Y3SiF5 in P-62m, neutral F-site vacancy (V_{F}) (3-fold site), 27-atom supercell, elemental reference states by SevenNet-0 (machine-learned potential) => defect formation energy 5.8 eV
EuGe2-type strontium digermanide, (11-20) slab, 6.2 Å thick layer by LDA (remark: doubtful: the cell may not be fully relaxed) => work function φ 3.7 eV
fcc lanthanum, (311) slab, 10.8 Å thick layer by GGA-PBE (remark: doubtful: it includes the strain energy of another functional's geometry) => surface energy γ 0.8 J/m²
Sc5GaN6 in P-3m1, neutral N vacancy (site 3 of 3), 48-atom cell by r²SCAN => mean outward relaxation of the nearest neighbours around the defect 0.058 Å, displacement d_max of the most displaced host atom 0.062 Å
HfO2 in Pca21, (100) surface, 7.8 Å film by GGA-PBEsol => IP 7.2 eV
In2SbBi, Bi-site Si (Si_{Bi}) (site 2 of 3) in a sheet, 1 of 6 replaced by LDA (remark: doubtful) => density of electronic states g(E) within roughly 0.4 eV on either side of the Fermi level 0.347 states/eV per atom
Au2AgSn3 in P-6m2 by r²SCAN => atomic volume 23 Å3/atom
In2GaPAs2 in Cm, (010) slab, 4.2 Å thick layer by PBE0@PBE => theoretical direct gap Eg,dir 3.036 eV
Si3H, nanosheet, bromine replacing the outermost hydrogen by GGA-PBEsol => electron affinity 4.5 eV
CuIn2O4 in I4_1/amd, In-site Ge (Ge_{In}), 1 of 8 replaced by GGA-PBEsol => cell parameter a 6.264 Å, cell length c 8.847 Å, average distance from the impurity site to the 6 nearest atoms 1.952 Å, lattice volume change on a per-atom basis -1.927 %
Zr3CN in R3c by GGA-PBEsol => density of electronic states g(E) within roughly 0.4 eV on either side of the Fermi level 0.604 states/eV per atom
scheelite-type silver perrhenate by PBE0@PBE => theoretical direct gap Eg,dir 4.666 eV
Ni2GeSi in P21/m, (010) surface, 6.9 Å film by GGA-PBEsol (remark: doubtful: it includes the strain energy of another functional's geometry) => surface energy γ 1.9 J/m²
RuCoSi2 in P2_1 by GGA-PBEsol => density of electronic states g(E) within roughly 0.2 eV on either side of the Fermi level 0.598 states/eV per atom, DOS spin polarization near EF -12.55 %, maximum local spin moment 0.555 μB
Hf2VS3Te3 in Cm, nanosheet, 1-layer-thick film by rev-vdW-DF2 (remark: doubtful) => work function φ 5.2 eV
rock salt lead sulfide, (110) slab, 8.5 Å thick layer by HSE => electron affinity 3.1 eV [measured: PbS (Fm-3m): electron affinity 4.6 eV (300 K)]
tetragonal tin monoxide, nanosheet, 1-layer-thick film by LDA => theoretical band-gap energy 2.9 eV [measured: SnO (P4/nmm): optical gap 4.2 eV (nanostructure, 1 layer, electron energy-loss onset)]
beta-lithium sulfate, (100) slab, 8.1 Å thick layer by GGA-PBEsol => surface energy γ 0.3 J/m²
C49 titanium disilicide by SCAN => density of electronic states g(E) within roughly 0.2 eV on either side of the Fermi level 0.249 states/eV per atom
Ti2CuAl in Cmmm, neutral antisite Ti on the Al sublattice (Ti_{Al}), 32-atom supercell, elemental reference states by GGA-PBEsol => defect formation energy 1.1 eV
MnNiAl2 in P4/mmm, (110) slab, 4.0 Å thick layer by GGA-PBEsol => net magnetic moment μ 0.8 μB/atom
La4HfZr3O14 in R-3m, O-site H (H_{O}) (next to 2 Zr), 1 of 28 replaced by GGA-PBE (remark: doubtful: the cell isn't fully relaxed) => net spin magnetisation per cell 1 μB, maximum local spin moment 0.101 μB
rock-salt PbTe in Fm-3m, Sb substituting for Te, 1 in 16 by r²SCAN (remark: doubtful) => ΔE_sub 1.4 eV
zinc blende aluminum nitride, (110) slab, 4.7 Å thick layer by GGA-PBE => theoretical direct gap Eg,dir 2.099 eV [measured: AlN (F-43m): smallest direct gap 5.93 eV (film, spectroscopic ellipsometry)]